Computed values

HfV3Ga2C2 (space group P3m1) by r²SCAN → mass per unit volume 7.989 g/cc, nearest-neighbor distance averaged over all atoms 2.225 Å, cell parameter a 3.010 Å, unit-cell edge length c 13.11 Å, ⟨d_NN⟩ (Ga site, 12-fold coordination) 2.882 Å
chalcopyrite ZnSnAs₂ by r²SCAN50 → calculated band gap 2.71 eV [observed: band gap 0.75 eV]
CsKNa2Te2 (space group I-4m2) by MN15-L → calculated band gap 1.96 eV
Nb₂Rh (space group Fmmm, no. 69) by rev-vdW-DF2 → electronic density of states near the Fermi level (within about 0.2 eV) 1.003 states/eV per atom, average Fermi velocity 4.357 10⁵ m/s, isotropic shear modulus μ (Hill approximation) 56.84 GPa, aggregate Young's modulus Y (VRH) 156.2 GPa, Hill-averaged Poisson ratio 0.374, speed of sound (longitudinal, polycrystalline) 5.423 km/s
Hf₂TaV₃C₄ (space group P3̄m1, no. 164) by mBEEF → formation energy from the elements -0.47 eV/atom
Ti₂Fe₂Rh₂InAl (space group P4̄m2, no. 115) by PET-OMat-S (machine-learned potential) (remark: without LO-TO splitting) → top zone-centre optical mode 355 cm^-1
C₁₆H₄Br₄N₄ (space group P1̄, no. 2), (100)-plane biaxial strain: +3.6%, cell clamped out of plane by rVV10 (remark: doubtful) → electron band mass 2.85 mₑ
HfPt₃Zn₂ (space group P4/mmm, no. 123) by WC → electronic density of states near the Fermi level (within about 0.2 eV) 0.458 states/eV per atom